* boron nitride in Fmm2, No. 42, at 1 GPa: r²SCAN+rVV10 longest N bond length in the first coordination shell 1.443 Å, change in cell volume -2.328 %
* SnYMg₂N in P4/mmm, No. 123: vdW-DF3-opt1 D(E) averaged from about 0.2 eV below to about 0.2 eV above EF 0.103 states/eV per atom
* GaAu₂Y₃ in P4/mmm, No. 123, +0.75% uniaxial strain along [100]: HSE06 hybrid DFT wavenumber of the lowest-lying optical phonon at the Brillouin zone centre (negative if imaginary) 47.35 cm-1
* strontium stannate in Pm3̄m, No. 221, at 10 GPa: r2SCAN meta-GGA mean atomic volume 12.7 A^3/atom; vs measured: SrSnO3 (Pnma) at ambient pressure: volume = 13.13 Å³/atom (diffraction)
* Ca₂PF in Pmmn, No. 59, +1% biaxial strain in the (001) plane: r²SCAN+D3(BJ) mean atomic volume 21.1 A^3/atom
* GaCuRhMg in F4̄3m, No. 216: HSE06 hybrid DFT wavenumber of the lowest-lying optical phonon at the Brillouin zone centre (negative if imaginary) 120.8 cm-1
* Cs2SrCdBr6 in Fm-3m: mBEEF electron effective mass 0.40 m_0
* AuSr₂O₂Br in R3̄m, No. 166: BLYP mean atomic volume 24.8 A^3/atom
* Lu₂MgO₄ in Imma, No. 74: HSE06 hybrid DFT (remark: without LO-TO splitting) ω_max(Γ) 684 cm-1
* ZrTiSnS6 in P3m1, -2% uniaxial strain along [11-20]: PET-OMAD-S+D3(BJ) (machine-learned potential) (remark: without LO-TO splitting) ω_max(Γ) 377 cm-1
* Ni₅SbTe₂ in I4/mmm, No. 139, at 8 GPa: rVV10 mean atomic volume 16.0 A^3/atom
* chalcopyrite beryllium silicon nitride in I4̄2d, No. 122: r2SCAN meta-GGA E_form -1.40 eV atom⁻¹
* Zn₂MgSr in Amm2, No. 38: r2SCAN meta-GGA ρ_calc 4.040 g/cm³, mean nearest-neighbour distance 2.761 Å, a-axis lattice constant 4.294 Å, b lattice parameter 3.961 Å, c-axis lattice parameter 11.73 Å, average distance from the Sr site to its 7 nearest neighbors 3.249 Å
* Cd₂Be₂SeTe₃ in Amm2, No. 38: DFT (PBEsol) mean atomic volume 26.2 A^3/atom
* GaAl₃Pt₄Ge₄ in P4̄3m, No. 215: HSE06 hybrid DFT mean atomic volume 17.4 A^3/atom
* CdZnTi₈ in Cmmm, No. 65: r2SCAN meta-GGA mean atomic volume 17.2 A^3/atom